Task: estimate the PBE result for HfNbC2 [R-3m].
Answer: mean atomic volume 12 Å^3/atom

Q: What does EAM (force field) give for Fe2PtPd [Cmmm, #65] (at 2 GPa)?
A: The mean atomic volume is 13 Å^3/atom.

Task: estimate the PBE+D3(BJ) result for SbGaSe2Te [C2/m, #12].
Answer: mean atomic volume 26 Å^3/atom

Task: estimate the SevenNet-l3i5 (machine-learned potential) result for IrCu2Al3 [Fmm2] (remark: doubtful: it relaxed to a cell whose proportions differ from the given one's by over 8%).
Answer: mean atomic volume 14 Å^3/atom

Task: estimate the AM05 result for PtLiSi [F-43m, #216].
Answer: mean atomic volume 15 Å^3/atom

Q: What does PBEsol give for CuPt-ordered GaP0.5As0.5?
A: The mean atomic volume is 21 Å^3/atom.

Task: estimate the PBEsol result for ScGa2B3N6 [Cm, #8].
Answer: mean atomic volume 9 Å^3/atom

Task: estimate the PET-OMat-S (machine-learned potential) result for ordered W0.5Mo0.5Si2 [P2, #3] ((001) in-plane biaxial strain of -3%).
Answer: mean atomic volume 13 Å^3/atom

Q: What does SCAN give for BaSrHfSnO6 [F-43m]?
A: The mean atomic volume is 14 Å^3/atom.

Task: estimate the PBEsol result for LaInGa2S6 [P4/mmm, #123].
Answer: mean atomic volume 21 Å^3/atom

Task: estimate the PBE+D3(BJ) result for ordered InTe0.5Se0.5 [Cm, #8].
Answer: mean atomic volume 32 Å^3/atom

Task: estimate the revTPSS result for VSn2 [P6222, #180] (remark: doubtful).
Answer: mean atomic volume 19 Å^3/atom
In experiments on VSn2 (Fddd), the volume is 20.24 Å³/atom (diffraction).

Task: estimate the SevenNet-0 (machine-learned potential) result for B2 AgMg [Pm-3m, #221].
Answer: mean atomic volume 19 Å^3/atom
As measured, it has a volume of 18.16 Å³/atom (diffraction).

Task: estimate the r²SCAN result for Zn6S5Se [P3m1].
Answer: mean atomic volume 20 Å^3/atom

Task: estimate the PET-OMAD-S (machine-learned potential) result for ordered Ti0.5Zr0.5N [P-6m2, #187].
Answer: mean atomic volume 11 Å^3/atom

Task: estimate the LDA result for scandium monoselenide [P-3m1, #164].
Answer: mean atomic volume 21 Å^3/atom
As measured, ScSe (Fm-3m) has a volume of 20.09 Å³/atom (diffraction).